DFT results

DFT-r2SCAN gives Cd1 F6 K1 Mn1 (space group Imma) a highest spin magnetic moment among all atomic sites of 3.750 μ_B. DFT-HSE06 predicts that O6 Pb2 Ru1 Ti1 (space group Pmm2) (biaxially strained by +1.6% in the (001) plane) has a highest spin magnetic moment among all atomic sites of 1.080 μ_B. DFT (LDA) predicts that CaMn2SbBi (space group P3m1) (+1.6% uniaxial strain along [11-20]) has a highest spin magnetic moment among all atomic sites of 3.296 μ_B. DFT-PBEsol predicts that In1 Ni2 O6 Sb1 (space group R3) (biaxially strained by +3% in the (0001) plane) has a highest spin magnetic moment among all atomic sites of 1.395 μ_B, an E(ε) − E(0) of 16.55 meV/atom and an average in-plane normal stress (+ tensile, − compressive) of 8.265 GPa. In experiments on In1 Ni2 O6 Sb1 (R3), the ordered moment is 1.89 μB (for Ni, at 1.7 K, by neutron diffraction, on a powder). DFT-PBEsol predicts that Fe1 Hf2 Na1 O6 (space group I-42m) (remark: not the ground state) has a highest spin magnetic moment among all atomic sites of 3.908 μ_B. DFT-HSE06 gives Hf1 O4 V1 (space group P2_1/c) a highest spin magnetic moment among all atomic sites of 0.809 μ_B. DFT-r2SCAN gives Mg2Mn9ZnO16 (space group C2) a highest spin magnetic moment among all atomic sites of 4.420 μ_B. DFT-PBE predicts that Hg1 Mn1 Se2 (space group Cm) (uniaxial strain ∥ [001]: +2%) has a highest spin magnetic moment among all atomic sites of 4.112 μ_B, an E(ε) − E(0) of 1.343 meV/atom and a stress along the uniaxial loading direction (positive for tension) of 0.801 GPa. DFT-PBE predicts that NbCoPtSi3 (space group Pmc21) has a highest spin magnetic moment among all atomic sites of 0.000 μ_B. DFT-PBE gives rhombohedral BiFeO3 a highest spin magnetic moment among all atomic sites of 3.703 μ_B. As measured, it has an ordered moment of 4.11 μB (rhombohedrally distorted perovskite, single crystal, for Fe). DFT-PBE gives Fe1 Ge3 Rh4 (space group Pbam) a highest spin magnetic moment among all atomic sites of 2.450 μ_B. DFT-r2SCAN gives K2 Mn2 O7 Si2 (space group P-31m) a highest spin magnetic moment among all atomic sites of 4.550 μ_B. DFT-PBE gives CoRh2O4 (space group Fd-3m) (-0.75% biaxial strain in the (001) plane) a highest spin magnetic moment among all atomic sites of 2.258 μ_B, an E(ε) − E(0) of 1.097 meV/atom and an average in-plane normal stress (+ tensile, − compressive) of -1.796 GPa. When CoRh2O4 (Fd-3m) is measured, the ordered moment is 3.11 μB (for Co, at 4 K, by neutron diffraction, on a powder). DFT-r2SCAN gives scheelite-type CeAsO4 a highest spin magnetic moment among all atomic sites of 0.960 μ_B. DFT-r2SCAN gives F3 Ni3 O4 P1 (space group R3) a highest spin magnetic moment among all atomic sites of 1.710 μ_B. PW91 gives a sheet of GeCrTe3 a highest spin magnetic moment among all atomic sites of 3.458 μ_B. PW91 gives CdMnS2 (space group R3m) (remark: not the ground state) a highest spin magnetic moment among all atomic sites of 4.228 μ_B. DFT-r2SCAN gives RbCoSnF7 (space group Cmcm) a highest spin magnetic moment among all atomic sites of 2.760 μ_B. DFT (LDA) predicts that Cl6 Ni1 Sn1 (space group R3) has a highest spin magnetic moment among all atomic sites of 1.415 μ_B, a Voigt–Reuss–Hill shear modulus of 14.19 GPa, a VRH-averaged elastic modulus E of 35.87 GPa, a C11 of 60.47 GPa, a C12 of 21.54 GPa and a C13 of 10.59 GPa. PBEsol+U gives double perovskite Sr2NiWO6 (space group I4/m) (remark: not the ground state) a highest spin magnetic moment among all atomic sites of 1.753 μ_B. In the lab, it shows an ordered moment of 1.9 μB (for Ni, give or take 0.2, at 1.5 K, by neutron diffraction, on a powder). rev-vdW-DF2 predicts that Cl5 Re2 S4 (space group P1) has a highest spin magnetic moment among all atomic sites of 0.752 μ_B. DFT-PBE gives Ni1 Pd2 Sb1 (space group Pmma) a highest spin magnetic moment among all atomic sites of 0.000 μ_B. DFT-PBEsol predicts that F7 Li4 Ni1 (space group F-43m) has a highest spin magnetic moment among all atomic sites of 0.822 μ_B. r²SCAN+D3(BJ) gives Cl1 O1 V1 (space group Pmmn) (biaxially strained by +2.25% in the (001) plane) a highest spin magnetic moment among all atomic sites of 1.544 μ_B, an E(ε) − E(0) of 10.01 meV/atom and an average in-plane normal stress (+ tensile, − compressive) of 4.305 GPa. Measurements on unstrained Cl1 O1 V1 (orthorhombic, Pmmn) find an ordered moment of 1.48 μB (for V, 4 K). DFT-HSE06 gives Mg1 Mn1 S2 (space group C2/m) a highest spin magnetic moment among all atomic sites of 4.469 μ_B. DFT-PBE predicts that Fe2Co4InAl (space group R-3m) (+3.6% biaxial strain in the (0001) plane, other dimensions held) has a highest spin magnetic moment among all atomic sites of 2.826 μ_B, an E(ε) − E(0) of 38.69 meV/atom and an average in-plane normal stress (+ tensile, − compressive) of 12.44 GPa. DFT-PBE predicts that a sheet of VBr3 (+1% biaxial strain in its plane) has a highest spin magnetic moment among all atomic sites of 1.833 μ_B. DFT-r2SCAN predicts that F7 Mn1 Nb1 (space group P2_1/m) has a highest spin magnetic moment among all atomic sites of 4.640 μ_B. DFT-PBE gives Nd2FeO4 (space group I4/mmm) a highest spin magnetic moment among all atomic sites of 3.052 μ_B. DFT-PBE gives Co4 Ge2 K1 (space group I4/mcm) a highest spin magnetic moment among all atomic sites of 1.340 μ_B. LDA+U predicts that ordered NiHf0.5Ti0.5O3 (space group R3) has a highest spin magnetic moment among all atomic sites of 1.697 μ_B. DFT-r2SCAN predicts that Au1 Cr4 In1 S8 (space group F-43m) ((001)-layered antiferromagnetic order) has a highest spin magnetic moment among all atomic sites of 2.608 μ_B.